Simulation summary

At the r²SCAN+U level, FeF3 (space group P-31c) shows a strain at the best match to Ni(111) that keeps its symmetry of 0.2 %, a smallest cell that fits Ni(111) within 2% of 21 Å² and a strain at the best simple match to Ni(111) of 0.2 %.
According to DFT (r2SCAN), zinc-blende MnSe has a volume of 25 Å³/atom. Experiment gives it a volume of 24.64 Å³/atom (diffraction).
At the DFT (r2SCAN) level, the manganese iron zinc carbide Mn₅FeZn₂C₂ (space group P4/mmm) shows a largest atomic moment of 3.12 μB, a magnetisation of 1.42 T, a size of the spin polarisation at Fermi level of 12 % and a lead of parallel spins over the best other order of -13.1 meV per magnetic atom.
According to BEEF-vdW, NdCr2AsO (space group I41/amd) (remark: 4f moments left out) has a magnetic moment of 0.0 μB/atom.
At the DFT (r2SCAN) level, SrGeO4H2 (space group I-42d) shows a volume of 11 Å³/atom.
According to DFT (r2SCAN), ScNi4Al (space group P-6m2) has a density of 6.47 g/cm³, an energy above competing phases of 112 meV/atom, a cohesive energy of 4.76 eV/atom and a states at Fermi level of 0.71 per eV per atom.
According to r²SCAN+U, CsFeF4 (space group P4/mmm) has a formation energy of -2.8 eV/atom.
At the DFT (r2SCAN) level, the Mn-Fe-Co compound MnFeCo₂ (space group Fm3̄m) shows a largest atomic moment of 3.15 μB, a magnetisation of 2.31 T, a size of the spin polarisation at Fermi level of 21 % and a lead of parallel spins over the best other order of 244 meV per magnetic atom.